Calculated properties

tetragonal Rh4ZrCa3 in P4/mmm by r²SCAN → V/N 19.1 Å^3/atom
tetragonal Nb2CuLaO7Br in P4/mmm by r2SCAN+U → V/N 14.8 Å^3/atom
orthorhombic UBi2CaO8 in Cmmm by r²SCAN → V/N 15.2 Å^3/atom
cubic Ga6MgSr12 in Im-3 by r²SCAN → V/N 39.1 Å^3/atom
orthorhombic Sn2AgLa in Cmcm by r²SCAN → V/N 26.7 Å^3/atom
monoclinic UCaBa2O6 in P2_1/c by r²SCAN → V/N 16.4 Å^3/atom
orthorhombic Sn3IrLa in Pmn2_1 by r²SCAN → V/N 25.7 Å^3/atom
monoclinic VInZnF6 in C2 by r2SCAN+U → V/N 16.2 Å^3/atom
CsCdInF6 in Imma by r²SCAN → V/N 19.3 Å^3/atom
cubic VNbF6 in Fm-3m by r2SCAN+U → V/N 16.4 Å^3/atom
Sr2Rh4GaGe3 in P-4m2 by r²SCAN → V/N 18.7 Å^3/atom
monoclinic U3Pb2S8 in C2/m by r2SCAN+rVV10 → V/N 28.5 Å^3/atom
orthorhombic Ga2ZnAu3 in Pmmn by r²SCAN → V/N 16.9 Å^3/atom
monoclinic Hg2Rb2TeO6 in C2/m by r²SCAN → V/N 17.5 Å^3/atom
La3Ge5 in Cmcm by r²SCAN → V/N 23.9 Å^3/atom
CaGa3(BO3)4 in R32 by r²SCAN → V/N 9.7 Å^3/atom
rhombohedral PbLi2P2O7 in R32 by r²SCAN → V/N 14.4 Å^3/atom
Y2TiIr3Ge4 in P-4m2 by r²SCAN → V/N 18.1 Å^3/atom
Ti4Cr3Mn5 in Amm2 by r²SCAN → V/N 13.9 Å^3/atom
TaPtTe2 in P21/c by r2SCAN+rVV10 → V/N 24.5 Å^3/atom
Ca3MgIn in Cmcm by r²SCAN → V/N 31.9 Å^3/atom
orthorhombic In2SrSe4 in Fddd by r2SCAN+rVV10 → V/N 29.1 Å^3/atom
paraelastic NdP5O14 by r²SCAN → V/N 13.1 Å^3/atom [lab value: NdP5O14 (P21/c): volume 12.81 Å³/atom (230 K, diffraction)]
monoclinic Pt6PdFe3 in P2_1/m by r²SCAN → V/N 14.5 Å^3/atom